Computed values

tetragonal La2Li2SSb2 [I4/mmm]
functional: r²SCAN+rVV10
average volume per atom: 27 Å³/atom

monoclinic Ce2LaRb3Se6 [C2/m]
functional: r²SCAN+rVV10
average volume per atom: 33 Å³/atom

cubic Mg6NSn2 [Fm-3m]
functional: r2SCAN meta-GGA
average volume per atom: 19 Å³/atom

rhombohedral Ca2GaPt3 [R-3m]
functional: r2SCAN meta-GGA
average volume per atom: 18 Å³/atom

trigonal HfSc2Zn3 [P-3m1]
functional: r2SCAN meta-GGA
average volume per atom: 18 Å³/atom

monoclinic Cs3HO8Se2 [P21/m]
functional: r2SCAN meta-GGA
average volume per atom: 20 Å³/atom
observed: volume 18.88 Å³/atom (diffraction)

monoclinic PaS6Tl3V2 [C2/m]
functional: r2SCAN meta-GGA
average volume per atom: 23 Å³/atom

Gd2O2ICl [P4mm]
functional: r²SCAN+rVV10
average volume per atom: 21 Å³/atom

hexagonal Cd2GaPt [P63/mmc]
functional: r2SCAN meta-GGA
average volume per atom: 19 Å³/atom

orthorhombic Ga2GeS4 [Cccm]
functional: r2SCAN meta-GGA
average volume per atom: 21 Å³/atom

rhombohedral Pd4Y3 [R-3]
functional: r2SCAN meta-GGA
average volume per atom: 21 Å³/atom

rhombohedral cadmium telluride [R-3m]
functional: r²SCAN+rVV10
average volume per atom: 37 Å³/atom
observed: CdTe (F-43m): volume 34.01 Å³/atom (diffraction)